Simulation summary

We ran PET-OMAD-S (machine-learned potential) on ZnGePAs (space group I212121) and found that its formation enthalpy is -0.16 eV per atom. When SnReSe4 (space group P-3m1) is calculated with rev-vdW-DF2, the calculated band gap is 0.00 eV. When ordered Al0.5Ga0.5BN2 (space group Amm2, No. 38) is calculated with MACE-MPA-0 (machine-learned potential), the formation enthalpy is -0.79 eV per atom. Experimentally, unstrained K0.5Bi0.5TiO3 (alloy, P4mm) has an optical gap of 3.01 eV (ceramic, direct-gap Tauc plot, UV-visible Tauc plot). We ran r2SCAN meta-GGA on Ti2BiKO6 (space group Pmm2, No. 25) (cell parameters taken from KBiHf2O6) and found that its calculated band gap is 2.72 eV. When AgYGe (space group P-62m, No. 189) is calculated with TPSS, the DOS near E_F (about ±0.2 eV) is 0.148 states/eV per atom. We ran MACE-MPA-0 (machine-learned potential) on NbHfO4 (space group Pc, No. 7) (remark: without LO-TO splitting) and found that its highest phonon wavenumber at q = 0 (without LO–TO splitting) is 632 1/cm. We ran DFT (PBE) on V3In3N8 (space group Pm, No. 6) (under biaxial strain of +2.4% in the (001) plane) and found that its longest N–neighbour distance in the first coordination sphere is 2.321 Å and its strain perpendicular to the (001) plane is -2.929 %. When Sn3Ge4SeTe6 (space group Cm) (-3% biaxial strain in the (001) plane) is calculated with r2SCAN meta-GGA, the longest Se–neighbour distance in the first coordination sphere is 3.328 Å and the strain perpendicular to the (001) plane is 4.333 %. As measured, Ni2V (Immm) has a = 2.559, b = 3.549, c = 7.641 Å (diffraction, on the paper's own axes). We ran DFT (PBEsol) on Pt2Mo-type Ni2V (space group Immm, No. 71) (under biaxial strain of -0.75% in the (010) plane) and found that its lattice parameter a is 2.478 Å, its lattice constant b is 3.553 Å, its unit-cell edge length c is 7.449 Å, its density is 8.523 g/cm³, its average nearest-neighbor distance ⟨d_NN⟩ is 2.471 Å and its shortest Ni–neighbor distance in the first coordination shell is 2.471 Å. When ordered AlP0.5As0.25Sb0.25 (space group Cm, No. 8) (uniaxial strain ε = +3% along [010]) is calculated with DFT (PBE), the lattice parameter a is 13.44 Å, the lattice constant b is 4.180 Å, the unit-cell edge length c is 6.958 Å, the density is 3.171 g/cm³, the average nearest-neighbor distance ⟨d_NN⟩ is 2.439 Å and the shortest Sb–neighbor distance in the first coordination shell is 2.618 Å. Experiment gives BaSO3 (P21/m) a formation enthalpy of -282.6 kcal/mol, or -2.451 eV/atom (298 K). We ran DFT (PBEsol) on BaSO3 (space group P21/m, No. 11) and found that its formation enthalpy is -2.32 eV per atom. When Mn2PCl (space group P3m1, No. 156) is calculated with rVV10, the density is 3.491 g/cm³, the average nearest-neighbor distance ⟨d_NN⟩ is 2.350 Å, the lattice parameter a is 3.898 Å, the unit-cell edge length c is 6.373 Å and the average Cl-site bond length (3 nearest neighbors) is 2.499 Å. When ordered Zr0.5Ti0.5Si (space group Pmc21, No. 26) (uniaxial strain ε = +2% along [001]) is calculated with PET-OMat-S (machine-learned potential), the strain energy E_s is 3.132 meV/atom and the uniaxial stress σ (positive in tension) is 3.039 GPa. Experimentally, TaBiBa2O6 (R-3) has a band gap of 3.2 eV (film, 40 nm, optical absorption). When monoclinic TaBiBa2O6 is calculated with DFT (PBE), the calculated band gap is 2.52 eV. When V2SbTe (space group P-6m2, No. 187) (cell parameters taken from Cr2SbTe) is calculated with DFT (PBEsol), the DOS near E_F (about ±0.2 eV) is 1.092 states/eV per atom, the average v_F is 2.001 10⁵ m/s, the spin polarization around the Fermi energy is 59.22 % and the largest single-site spin moment (m_max) is 1.587 μB. In the lab, SiO2 (phase not stated) shows a band gap of 9.0 eV (indirect). When SiO2 (space group Ima2) is calculated with HSE06@PBE, the calculated band gap is 7.44 eV. When AuRbSe (space group Cmcm, No. 63) (biaxially strained by +4.5% in the (001) plane, cell otherwise fixed) is calculated with DFT-LDA, the strain energy E_s is 16.46 meV/atom and the mean in-plane stress σ_∥ (positive = tensile) is 1.705 GPa. As measured, ZrO2 (phase not stated) has a formation enthalpy of -1100.6 kJ/mol, or -3.8023 eV/atom (298 K). We ran rSCAN on ZrO2 (space group P42/nmc, No. 137) (remark: doubtful: it includes the strain energy of another functional's geometry) and found that its formation enthalpy is -3.76 eV per atom. When Al4AsSb3 (space group Cm) (-0.75% biaxial strain in the (010) plane) is calculated with DFT (PBEsol), the longest Al–neighbour distance in the first coordination sphere is 2.683 Å and the strain perpendicular to the (010) plane is 0.510 %. We ran DFT (PBE) on WTiO5 (space group I4mm, No. 107) (remark: doubtful) and found that its electron effective mass is 0.39 m_e. When unstrained TiEuO3 (perovskite type, Pm-3m) is measured, the density is 6.952 g/cm³ (X-ray cell volume). When cubic TiEuO3 (under biaxial strain of -1.2% in the (110) plane) is calculated with DFT (PBEsol), the density is 7.157 g/cm³, the average nearest-neighbor distance ⟨d_NN⟩ is 2.083 Å, the shortest Ti–neighbor distance in the first coordination shell is 1.916 Å, the longest Ti–neighbour distance in the first coordination sphere is 1.937 Å and the strain perpendicular to the (110) plane is 0.935 %. When BAl3As4 (space group Amm2) (Imm2 order) is calculated with PET-OMat-S (machine-learned potential), the formation enthalpy is -0.22 eV per atom. We ran PBE0@PBE on Ca2F3Cl (space group R3m) (at 2 GPa) and found that its calculated E_g (direct) is 8.327 eV. We ran rigid-ion Morse (force field) on cubic perovskite TiBaO3 (under biaxial strain of +2% in the (001) plane) and found that its strain energy E_s is 6.259 meV/atom and its mean in-plane stress σ_∥ (positive = tensile) is 3.805 GPa.